Calculated properties

ZB GaAs, -2% strain applied along the [001] axis; GGA-PBE (remark: without LO-TO splitting); highest zone-center phonon: 260 cm-1 [experiment: unstrained GaAs (F-43m): highest zone-centre phonon = 269 cm⁻¹ (far-infrared ellipsometry)]
Ta3Nb3C4 (P3m1); PET-OMAD-S (machine-learned potential) (remark: without LO-TO splitting); highest zone-center phonon: 672 cm-1
anti-La2O3-type Mg₃Sb₂, uniaxial [0001] strain of +1.6%, laterally clamped; GGA-PBEsol (remark: without LO-TO splitting); highest zone-center phonon: 242 cm-1
TiO₂ (P3₂21), +0.8% biaxial strain parallel to (0001); GFN1-xTB (tight binding) (remark: without LO-TO splitting); highest zone-center phonon: 832 cm-1 [experiment: unstrained TiO2 (rutile, P42/mnm): highest zone-centre phonon = 826 cm⁻¹ (single crystal, B2g mode)]
BeCd₃Zn₂S₆ (P3m1); GGA-PBEsol (remark: without LO-TO splitting); highest zone-center phonon: 598 cm-1
Sc₂AgTiN₄ (P6̄m2); PET-MAD-S 1.6 (machine-learned potential) (remark: without LO-TO splitting); highest zone-center phonon: 629 cm-1
wurtzite InAs; PET-MAD-S 1.6 (machine-learned potential) (remark: without LO-TO splitting); highest zone-center phonon: 210 cm-1 [experiment: InAs (P63mc): highest zone-centre phonon = 217.2 cm⁻¹ (nanostructure, 78 K, Raman scattering)]
Pb2TiTaO6 (P4/mmm); MACE-MPA-0 (machine-learned potential) (remark: without LO-TO splitting); highest zone-center phonon: 541 cm-1
SrHg (Pm3̄m); GGA-PBEsol (remark: without LO-TO splitting); highest zone-center phonon: 91 cm-1
RhPt (R3̄m), -0.8% biaxial strain parallel to (0001); PET-MAD-S 1.6 (machine-learned potential) (remark: without LO-TO splitting); highest zone-center phonon: 229 cm-1
SnSi3 (P-4m2), +2% biaxial strain in the (110) plane, other dimensions held; GGA-PBEsol (remark: without LO-TO splitting); highest zone-center phonon: 431 cm-1
In₂GaSbAs₂ (Imm2); PET-OMat-S (machine-learned potential) (remark: without LO-TO splitting); highest zone-center phonon: 231 cm-1
ZnO (F4̄3m), +1.5% strain applied along the [111] axis; GGA-PBEsol (remark: without LO-TO splitting); highest zone-center phonon: 382 cm-1 [experiment: ZnO (P63mc): highest zone-centre phonon = 552 cm⁻¹ (the silent B1 mode, at 10 K, by inelastic neutron scattering, on a single crystal)]
In₂NAs (P3m1); GGA-PBEsol (remark: without LO-TO splitting); highest zone-center phonon: 474 cm-1
Sr2NI (R-3m); SevenNet-0 (machine-learned potential) (remark: without LO-TO splitting); highest zone-center phonon: 328 cm-1
CaPbF₄ (P4/mmm); PET-MAD-S 1.6 (machine-learned potential) (remark: without LO-TO splitting); highest zone-center phonon: 359 cm-1
cubic KCdF3 (Pm-3m); GGA-PBE (remark: without LO-TO splitting); highest zone-center phonon: 400 cm-1
VSi (Fm3̄m); r²SCAN (remark: without LO-TO splitting); highest zone-center phonon: 402 cm-1
Ru₄GeSi₃ (R3), +2% biaxial strain parallel to (0001); PET-OMAD-S (machine-learned potential) (remark: without LO-TO splitting); highest zone-center phonon: 407 cm-1
MgSnTe₂ (P4/mmm); GGA-PBEsol (remark: without LO-TO splitting); highest zone-center phonon: 140 cm-1
CsBa2PCl2 (P-6m2); PET-OMat-S (machine-learned potential) (remark: without LO-TO splitting); highest zone-center phonon: 248 cm-1
TaMoC₂ (P4/mmm); GGA-PBEsol (remark: without LO-TO splitting); highest zone-center phonon: 607 cm-1
InBPSb (Pmm2); GGA-PBEsol (remark: without LO-TO splitting); highest zone-center phonon: 763 cm-1
Cd₂HfTiO₆ (I4/m); SevenNet-0 (machine-learned potential) (remark: without LO-TO splitting); highest zone-center phonon: 805 cm-1